r2SCAN+D4 gives the (100) surface of AgInS2 (space group Pna21) (10.5 Å film) a γ_surf of 0.54 J/m2.
hybrid DFT (HSE06) predicts that Fe8Sn (space group I4/mmm, No. 139) has an electronic density of states near the Fermi level (within about 0.2 eV) of 0.523 states/eV per atom, a spin polarization around the Fermi energy of -59.66 % and a max. atomic spin moment m_s of 2.925 Bohr magnetons.
HSE12s predicts that Ti15BiGa8N8 (space group P3m1) has an electronic density of states near the Fermi level (within about 0.4 eV) of 0.362 states/eV per atom.
PET-MAD-S 1.6 (machine-learned potential) predicts that Pb4SnSe5 (space group C2/m, No. 12) has a Voigt–Reuss–Hill shear modulus of 22.70 GPa, an isotropic Young's modulus in the Voigt–Reuss–Hill (VRH) scheme of 58.77 GPa, a Voigt-Reuss-Hill Poisson ratio ν_VRH of 0.294, a polycrystalline P-wave velocity of 3.194 km/s, a transverse sound velocity v_t of the polycrystalline aggregate of 1.724 km/s and a Debye temperature from elastic constants of 186.1 K.
DFT (LDA) predicts that diniobium carbide (space group P-3m1, No. 164) has an electronic density of states near the Fermi level (within about 0.4 eV) of 0.556 states/eV per atom.
DFT (r2SCAN) predicts that a neutral nitrogen interstitial defect (N_i) in La2Sn5 (space group P2/m, No. 10) (28 atoms/cell) has a maximum host-atom displacement of 0.370 angstrom.
r2SCAN+SOC predicts that A15 molybdenum has an electronic density of states near the Fermi level (within about 0.2 eV) of 0.517 states/eV per atom.
DFT-PBEsol gives TaNb3C5 (space group Cm, No. 8) an atomic volume of 11.8 Å³ per atom.
DFT (r2SCAN) gives Al2PSb (space group Pmn21) a calculated E_gap of 0.76 eV.
DFT-PBEsol predicts that a (110) slab of Sc2Au3Ag (space group P4mm, No. 99) (12.4 Å thick film) has a γ_surf of 1.26 J/m2.
r2SCAN+rVV10+SOC gives a substitutional platinum impurity at the copper site (Pt_Cu) (6-fold site) in LaCu7O12 (space group Im-3, No. 204) (sublattice concentration 1/14) an electronic density of states near the Fermi level (within about 0.4 eV) of 0.421 states/eV per atom.
HISS gives a (010) slab of Fe4Co3PtNi2 (space group Amm2, No. 38) (5.4 Å thick film) a calculated E_gap of 0.00 eV.
optB86b-vdW predicts that V5Al (space group C2/m, No. 12) has an electronic density of states near the Fermi level (within about 0.4 eV) of 1.111 states/eV per atom.
DFT (r2SCAN) predicts that the (10-10) surface of YCoGa (space group P-62m) (11.9 Å film) has an electronic density of states near the Fermi level (within about 0.2 eV) of 0.836 states/eV per atom.
DFT-PBEsol predicts that MgZn3SeSTe2 (space group C2) has an electron effective mass m* of 0.12 m₀.
DFT-PBEsol gives the (10-10) surface of Mg2Ga (space group P-62m) (18.7 Å film) a γ_surf of 0.73 J/m2.
hybrid DFT (HSE06) gives LiAgSO4 (space group I-4, No. 82) an a of 5.113 angstrom, a cell parameter along the c axis of 7.571 angstrom, a ρ of 3.539 g/cm^3, an average nearest-neighbor distance ⟨d_NN⟩ of 1.676 angstrom and a minimum interatomic distance of 1.471 angstrom.
r2SCANh predicts that Cu substituting for Mg in chalcopyrite MgSiAs2 (space group I-42d) (1 in 16) has a calculated largest eigenvalue gap in the neighborhood of the Fermi level of 1.196 eV, a total spin magnetic moment of the cell of 1 Bohr magnetons and a max. atomic spin moment m_s of 0.218 Bohr magnetons. In the lab, undoped MgSiAs2 (I-42d) shows a band gap of 1.83 eV.
r2SCAN+rVV10 gives a (110) slab of GaAlNAs (space group P2221, No. 17) (7.1 Å thick film) an electron affinity (EA) of 4.13 eV.
DFT (r2SCAN) gives a substitutional lanthanum impurity at the strontium site (La_Sr) in Ba2SrGe6 (space group Immm, No. 71) (sublattice concentration 1/4) an electronic density of states near the Fermi level (within about 0.4 eV) of 0.264 states/eV per atom.
hybrid DFT (HSE06) predicts that the (100) surface of ScZrTaO6 (space group P42nm) (4.8 Å film) has an electron affinity (EA) of 3.28 eV.
MACE-MPA-0 (machine-learned potential) predicts that Ag2Ga2GeO6 (space group C2/m, No. 12) has a Voigt–Reuss–Hill shear modulus of 39.44 GPa, an isotropic Young's modulus in the Voigt–Reuss–Hill (VRH) scheme of 105.4 GPa, a frequency of the highest optical mode at Γ in the computed cell of 613.6 cm^-1, a Voigt-Reuss-Hill Poisson ratio ν_VRH of 0.336, a polycrystalline P-wave velocity of 5.186 km/s and a transverse sound velocity v_t of the polycrystalline aggregate of 2.579 km/s.
DFT (r2SCAN) gives AgCuIn2TeS3 (space group Cm, No. 8) (remark: doubtful: the gap is so narrow that the bands may be inverted) an electron effective mass m* of 0.07 m₀.
HLE16 gives the (001) surface of SnZnO2 (space group P-1) (4.4 Å film) a VBM depth below vacuum of 6.60 eV.
hybrid DFT (HSE06) predicts that a substitutional calcium impurity at the strontium site (Ca_Sr) in Sr2ScTaO6 (space group C2/m, No. 12) (sublattice concentration 1/6) has an a of 9.799 angstrom, a b-axis lattice constant of 5.688 angstrom, a cell parameter along the c axis of 5.690 angstrom, an average of the 5 shortest interatomic distances from the doping site of 2.460 angstrom and a volume change per atom of -0.977 %.
r2SCAN+D3(BJ) predicts that a substitutional phosphorus impurity at the sulfur site (P_S) (site 1 of 2) in ordered GaTe0.125Se0.625S0.25 (space group P1, No. 1) (sublattice concentration 1/4) has an a of 3.776 angstrom, a b-axis lattice constant of 6.530 angstrom, a cell parameter along the c axis of 16.26 angstrom, an average of the 3 shortest interatomic distances from the doping site of 2.322 angstrom and a volume change per atom of -1.362 %.
DFT (r2SCAN) predicts that a neutral titanium-site vacancy (v_Ti) (site 2 of 2) in Ti4VCrN6 (space group C2/m, No. 12) (24 atoms/cell) (remark: doubtful) has an electronic density of states near the Fermi level (within about 0.4 eV) of 0.342 states/eV per atom, a spin polarization around the Fermi energy of 2.66 %, a total spin magnetic moment of the cell of 4.765 Bohr magnetons and a max. atomic spin moment m_s of 2.383 Bohr magnetons.
r2SCAN+SOC gives a lead substitutional (Pb_Cr) (14-fold site) in delta-chromium (sublattice concentration 1/32) an electronic density of states near the Fermi level (within about 0.4 eV) of 0.780 states/eV per atom.
mBEEF gives Mo2PtSe6 (space group C2/m, No. 12) (remark: doubtful: it includes the strain energy of another functional's geometry) an E_form of -0.43 eV per atom.
hybrid DFT (HSE06) gives the (001) surface of ZrTaO4 (space group P21/c) (7.9 Å film) a calculated E_gap of 0.00 eV.
DFT-PBEsol gives Cs2CaZn2SeS3 (space group Cm, No. 8) a polycrystalline P-wave velocity of 3.625 km/s, a transverse sound velocity v_t of the polycrystalline aggregate of 2.086 km/s and a Debye temperature from elastic constants of 231.6 K.
MACE-MPA-0 (machine-learned potential) predicts that Ti4AuGaC2 (space group P-6m2, No. 187) has a B_0 of 139 GPa.